orthorhombic BaSb (Pbca)
functional: r2SCAN+rVV10
number of electrons in occupied 5p states per Ba atom: 6.0
barycentre of the filled part of the Ba 5p band referenced to the valence band edge E_v: -13.71 eV
number of electrons in occupied 5s states per Sb atom: 1.8
barycentre of the filled part of the Sb 5s band referenced to the valence band edge E_v: -8.42 eV
number of electrons in occupied 5p states per Sb atom: 4.4
barycentre of the filled part of the Sb 5p band referenced to the valence band edge E_v: -1.59 eV

orthorhombic AuSn3As2 (Immm)
functional: r2SCAN meta-GGA
gold 5d density of states at the Fermi energy per eV per gold atom: 0.075
tin 5s density of states at the Fermi energy per eV per tin atom: 0.11
tin 5p density of states at the Fermi energy per eV per tin atom: 0.34
arsenic 4s density of states at the Fermi energy per eV per arsenic atom: 0.035
arsenic 4p density of states at the Fermi energy per eV per arsenic atom: 0.45

monoclinic La3Pd2Sn4 (C2/m)
functional: r2SCAN meta-GGA
ħω_p (intraband, unscreened): 2.58 eV
minimum Drude plasma frequency over polarization directions: 1.69 eV
first (lowest) plasmon energy: 12.43 eV
solar absorptance α_s (opaque): 50 %
VLT (10 nm film): 27 %
hyperbolic spectral bandwidth Δ(ħω): 0.00 eV

triclinic ScTaNb4 (P-1)
functional: r2SCAN meta-GGA
electronic density of states N(E_F) with SO coupling: 1.19 per eV per atom
E_coh (SOC): 6.06 eV atom⁻¹

Co(H2PO4)2·2H2O (P21/c)
functional: r2SCAN+U+rVV10
N_V (300 K): 1.4e+21 per cm³
E(VB) − E(VB−1) in the spin channel of the valence-band maximum: 0.03 eV

tetragonal ordered LaNi2Sb0.5As1.5 (P-4m2)
functional: r2SCAN meta-GGA
interband part of Im ε(ω) at a photon energy of 0.5 eV: 72
interband part of Im ε(ω) at a photon energy of 0.75 eV: 36
interband part of Im ε(ω) at a photon energy of 1 eV: 21
interband part of Im ε(ω) at a photon energy of 1.25 eV: 18
interband part of Im ε(ω) at a photon energy of 1.5 eV: 16
interband part of Im ε(ω) at a photon energy of 2 eV: 15

orthorhombic HfTe (Pnma)
functional: r2SCAN meta-GGA
average interband dielectric loss factor ε″ over the 800–2500 nm band: 22

hexagonal YScGa6 (P-6m2)
functional: r2SCAN meta-GGA
ħω_p (intraband, unscreened): 4.55 eV
minimum Drude plasma frequency over polarization directions: 3.69 eV
first (lowest) plasmon energy: 14.33 eV
Q_LSP (−ε′/ε″) at 633 nm: 0.04
solar absorptance α_s (opaque): 34 %
VLT (10 nm film): 11 %

Zr2ON2 (C2)
functional: r2SCAN+SOC
energy separation of the spin-split valence bands: 8 meV
SOC-induced conduction-band spin splitting: 8 meV

orthorhombic Cu3ZnGa (Cmcm)
functional: r2SCAN meta-GGA
ΔE_f: -0.06 eV atom⁻¹

Y2PdPt (P21/m)
functional: r2SCAN meta-GGA
number of electrons in occupied 4d states per Y atom: 1.9
barycentre of the filled part of the Y 4d band referenced to the Fermi energy: -2.50 eV
number of electrons in occupied 4d states per Pd atom: 9.3
barycentre of the filled part of the Pd 4d band referenced to the Fermi energy: -3.33 eV
number of electrons in occupied 5d states per Pt atom: 9.0
barycentre of the filled part of the Pt 5d band referenced to the Fermi energy: -3.52 eV

monoclinic C7H5Cl6OSb (P21/m)
functional: r2SCAN+rVV10
V_zz(Sb): 12.4 ×10²¹ V/m²
η_Q(Sb): 0.01
magnitude of e²qQ/h at the Sb site: 163 MHz
highest Sb NQR frequency: 49.0 MHz
V_zz(O): -12.2 ×10²¹ V/m²
η_Q(O): 0.70

rhombohedral Y8AsTe4Se3 (R-3m)
functional: r2SCAN+rVV10
lightness in the CIE L*a*b* color space: 62
a* (CIELAB colour): 13
colour coordinate b*: 21
CIELAB chroma C*: 24

orthorhombic Zr4PtGa3 (Pmm2)
functional: r2SCAN meta-GGA
bulk modulus: 133 GPa

hexagonal Nd3AgSiS7 (P63)
functional: r2SCAN meta-GGA
V_zz(Ag): 16.9 ×10²¹ V/m²
η_Q(Ag): 0.00
V_zz(Si): -1.05 ×10²¹ V/m²
η_Q(Si): 0.00

cubic Li15Si4 (I-43d)
functional: r2SCAN meta-GGA
V/N: 15.8 Å3/atom
observed: volume 16.06 Å³/atom (298 K, diffraction)

InSnSb (P63mc)
functional: r2SCAN+rVV10
density of states at the Fermi level: 0.36 per eV per atom

trigonal LiMg3Rh2 (P-3m1)
functional: r2SCAN meta-GGA
interband part of Im ε(ω) at a photon energy of 0.5 eV: 79
interband part of Im ε(ω) at a photon energy of 0.75 eV: 46
interband part of Im ε(ω) at a photon energy of 1 eV: 28
interband part of Im ε(ω) at a photon energy of 1.25 eV: 24
interband part of Im ε(ω) at a photon energy of 1.5 eV: 22
interband part of Im ε(ω) at a photon energy of 2 eV: 13

tetragonal LaCuNb2O7Br (P4/mmm)
functional: r2SCAN+U
number of electrons in occupied 5d states per La atom: 1.1
barycentre of the filled part of the La 5d band referenced to the valence band edge E_v: -3.67 eV
number of electrons in occupied 4f states per La atom: 0.2
barycentre of the filled part of the La 4f band referenced to the valence band edge E_v: -2.58 eV
number of electrons in occupied 3d states per Cu atom: 9.2
barycentre of the filled part of the Cu 3d band referenced to the valence band edge E_v: -4.01 eV

Ca5AuGa4 (P4/mmm)
functional: r2SCAN meta-GGA
ρλ along the worst axis: 17.7 ×10⁻¹⁶ Ω m²

rock-salt BaO (Fm-3m)
functional: r2SCAN+rVV10 shifted to the HSE06 gap
long-wavelength index of refraction: 1.93
optical permittivity ε_opt: 3.71
index of refraction n for 589 nm light: 1.97
constringence: 26
direct absorption onset at α = 1 μm⁻¹: 3.54 eV
calculated absorption onset energy minus bandgap: 0.26 eV
observed: refractive index 1.98 (at 589 nm, made by fusion), electronic permittivity 3.8 (rock-salt)

orthorhombic Zn2Ga3Al2 (Immm)
functional: r2SCAN meta-GGA
intraband plasma frequency: 8.35 eV
square root of the mean-square Fermi velocity: 12.4 ×10⁵ m/s
product of electrical resistivity ρ and carrier mean free path λ: 9.32 ×10⁻¹⁶ Ω m²
minimum plasma frequency: 6.92 eV
largest principal value of ω_p: 9.02 eV
ρλ product along the best axis: 8.14 ×10⁻¹⁶ Ω m²

HfTiNb (C2/m)
functional: r2SCAN meta-GGA
real part of the dielectric function at 633 nm: -4.4
ε″(633 nm): 19

orthorhombic NbMo (Cmmm)
functional: r2SCAN meta-GGA
magnitude of e²qQ/h at the Mo site: 1.34 MHz
highest Mo NQR frequency: 0.394 MHz

arsenopyrite-type RuSbTe (P21/c)
functional: r2SCAN meta-GGA
V_zz(Ru): -6.51 ×10²¹ V/m²
η_Q(Ru): 0.29
magnitude of e²qQ/h at the Ru site: 72.5 MHz
highest Ru NQR frequency: 21.4 MHz
V_zz(Sb): 30.5 ×10²¹ V/m²
η_Q(Sb): 0.32

SrAuGe2 (Cmcm)
functional: r2SCAN meta-GGA
Au–Ge nearest-neighbor distance: 2.53 Å
Sr–Au nearest-neighbor distance: 3.39 Å

rhombohedral Ag6PbF12 (R-3)
functional: r2SCAN meta-GGA
saturation magnetic polarisation J_s: 0.080 T
spin polarization P at the Fermi energy: -100 %

monoclinic ZnMoO4 (P21/c)
functional: r2SCAN meta-GGA
E(VB) − E(VB−1): 0.00 eV

rhombohedral BaCa2Zn2Sn2 (R-3m)
functional: r2SCAN meta-GGA
intraband plasma frequency: 1.34 eV
square root of the mean-square Fermi velocity: 4.38 ×10⁵ m/s
product of electrical resistivity ρ and carrier mean free path λ: 124 ×10⁻¹⁶ Ω m²
minimum plasma frequency: 1.28 eV
largest principal value of ω_p: 1.36 eV
ρλ product along the best axis: 123 ×10⁻¹⁶ Ω m²

hexagonal RbAuTe (P63/mmc)
functional: r2SCAN+rVV10
V/N: 32.8 Å3/atom
observed: volume 32.81 Å³/atom (diffraction)

orthorhombic La2Au3Sb (Pmm2)
functional: r2SCAN meta-GGA
abs. cross section per particle volume (small sphere in water, 400–700 nm): 17 μm²/μm³
abs. cross section per particle volume (small sphere in water, 700–1350 nm): 8.1 μm²/μm³

monoclinic Cs3AlO3 (P21/c)
functional: r2SCAN shifted to the HSE06 gap
direct absorption onset at α = 1 μm⁻¹: 4.24 eV
calculated absorption onset energy minus bandgap: 0.47 eV
direct absorption onset at α = 10 μm⁻¹: 4.70 eV
589 nm absorption coefficient due to k-conserving transitions: 0.00 per μm
ideal solar cell efficiency for a 0.5 μm thick absorber with direct absorption only: 0.1 %